DFT results

- β-chromium(III) phosphate, -1.5% (001) biaxial strain: DFT (r2SCAN) (remark: not the ground state) reciprocal of the direction-averaged inverse hole effective mass 2.306 m0, largest local spin magnetic moment μ_spin 2.862 Bohr magnetons, strain-induced change in total energy 5.037 meV atom⁻¹, mean biaxial stress (tension positive) -4.876 GPa [experimental value: CrPO4 (Cmcm): ordered moment = 2.55 μB (for Cr, give or take 0.1, at 5 K, by neutron diffraction, on a powder)]
- clausthalite (lead selenide), -0.8% (001) biaxial strain: DFT (r2SCAN) reciprocal of the direction-averaged inverse hole effective mass 0.129 m0, strain-induced change in total energy 1.737 meV atom⁻¹, mean biaxial stress (tension positive) -1.164 GPa [experimental value: unstrained PbSe (halite, Fm-3m): hole mass = 0.34 m_e]
- ordered MoSe1.75Te0.25 (Cm, monoclinic): rev-vdW-DF2 reciprocal of the direction-averaged inverse hole effective mass 1.112 m0
- GeO4Ti (Cmmm, orthorhombic), in the GeSiO4 lattice: DFT (PBEsol) reciprocal of the direction-averaged inverse hole effective mass 1.404 m0
- W2Mo2S3Te5 (Pm), -0.75% uniaxial strain along [100]: r2SCAN+D3(BJ) reciprocal of the direction-averaged inverse hole effective mass 1.941 m0, strain-induced change in total energy 0.657 meV atom⁻¹, axial stress under uniaxial loading (tensile positive) -1.149 GPa
- ScGaAlN3 (scandium gallium aluminum nitride) (I4mm, tetragonal): DFT-LDA reciprocal of the direction-averaged inverse hole effective mass 0.311 m0
- ordered K1.5Na0.5TeO3 (P-3, trigonal), (0001) plane strained biaxially by -3.6%, remaining dimensions unchanged: r2SCAN+D4 reciprocal of the direction-averaged inverse hole effective mass 2.118 m0, strain-induced change in total energy 16.61 meV atom⁻¹, mean biaxial stress (tension positive) -4.064 GPa
- Mg2SnGeN4 (Pc), +1% biaxial strain in the (001) plane: mBJ reciprocal of the direction-averaged inverse hole effective mass 0.783 m0
- MgSnO2 (P4mm), on the lattice of CdSnO2: rVV10 reciprocal of the direction-averaged inverse hole effective mass 1.170 m0
- MnWO4 (manganese tungstate) (P2/c, monoclinic): r2SCAN+rVV10 reciprocal of the direction-averaged inverse hole effective mass 0.950 m0, largest local spin magnetic moment μ_spin 4.440 Bohr magnetons [experimental value: ordered moment = 4.6 μB (for Mn, at a low temperature, by neutron powder diffraction, on a polycrystal)]
- ordered Sc0.75Al0.25N (Pm, monoclinic): DFT (PBE) reciprocal of the direction-averaged inverse hole effective mass 0.415 m0
- YAl3In2N6 (yttrium aluminum indium nitride) (P3m1, trigonal): DFT (r2SCAN) reciprocal of the direction-averaged inverse hole effective mass 0.677 m0
- Mg2CdZnO4 (Pm), +2.25% shear strain between [001] and [010]: DFT (r2SCAN) (remark: doubtful) reciprocal of the direction-averaged inverse hole effective mass 0.892 m0
- Sc2Ge2Te5 (P-3m1): rVV10 reciprocal of the direction-averaged inverse hole effective mass 0.815 m0, G_Hill 20.83 GPa, isotropic Young's modulus in the Voigt–Reuss–Hill (VRH) scheme 52.39 GPa, C11 74.91 GPa, C12 20.26 GPa
- InAl2N3 (indium aluminum nitride) (Cmc21, orthorhombic), (001) plane strained biaxially by +2%, remaining dimensions unchanged: GLLB-SC reciprocal of the direction-averaged inverse hole effective mass 0.725 m0
- CdZn5O6 (cadmium zinc oxide) (Cm, monoclinic), +0.8% (100) biaxial strain: DFT (PBE) reciprocal of the direction-averaged inverse hole effective mass 0.302 m0, strain-induced change in total energy 0.758 meV atom⁻¹, mean biaxial stress (tension positive) 1.274 GPa